Computed values

Compound	Space group	Theory	Volume [A^3/atom]	experiment
alpha-LaB3O6	-	r2SCAN meta-GGA	10.6	volume 10.53 Å³/atom (diffraction)
Sr2BN2Cl	Pnma, #62	r2SCAN meta-GGA	19.9	volume 19.73 Å³/atom (diffraction)
Li2SrSiSe4	I-42m	r²SCAN+rVV10	23.3	-
titanium tin oxide TiSn2O6	P4_2/mnm, #136	r2SCAN meta-GGA	11.5	-
AsTe5	P-3m1, #164	r²SCAN+rVV10	29.7	-
ScAlCO	R-3m, #166	r2SCAN meta-GGA	11.6	volume 11.55 Å³/atom (293 K, diffraction)
titanium copper phosphide TiCu2P	I4_1/amd, #141	r2SCAN meta-GGA	12.7	-
Ca(PF6)2	P-4m2, #115	r²SCAN+rVV10	12.7	-
Cr5Si	Cmmm	r2SCAN meta-GGA	12.3	-
Sb8Se3	R-3m, #166	r²SCAN+rVV10	29.2	-
Sm-Co-Ga compound Sm2Co2Ga	Immm, #71	GGA-PBEsol	18.2	-
holmium chromium oxide HoCrO3	Pnma, #62	r2SCAN meta-GGA	10.8	-